Calculated properties

According to r²SCAN+rVV10, Bi1 Cs1 In1 Sb1 in No. 7 has a bulk modulus K of 20 GPa.
At the r²SCAN+U level, F30 Mg1 V4 Zr5 in No. 148 shows a bulk modulus K of 7 GPa.
In the lab, Sb2 Sn1 Te4 (R-3m) shows a bulk modulus of 31.6 GPa (300 K, high-pressure powder XRD). According to r²SCAN+rVV10, Sb2 Sn1 Te4 in No. 166 has a bulk modulus K of 33 GPa.
At the r²SCAN level, Bi1 Cu1 F6 in No. 148 shows a bulk modulus K of 18 GPa.
According to r²SCAN+rVV10, Ba1 Bi1 Cs1 Sn1 Te5 in No. 36 has a bulk modulus K of 22 GPa.
According to r²SCAN, N2 O1 Si2 in No. 62 has a bulk modulus K of 59 GPa.
According to r²SCAN, O3 U1 in No. 10 has a bulk modulus K of 72 GPa.
At the r²SCAN level, C1 Cr1 Hf2 N2 in No. 164 shows a bulk modulus K of 257 GPa.
According to r²SCAN, Ni2ZrSb in P63/mmc has a bulk modulus K of 159 GPa.
According to r²SCAN, Au4 Gd3 Ge4 in No. 71 has a bulk modulus K of 104 GPa.
According to r²SCAN+rVV10, CaGa2As2 in R-3m has a bulk modulus K of 64 GPa.
At the GGA-PBE level, TbMg in Pm-3m shows a bulk modulus K of 41 GPa.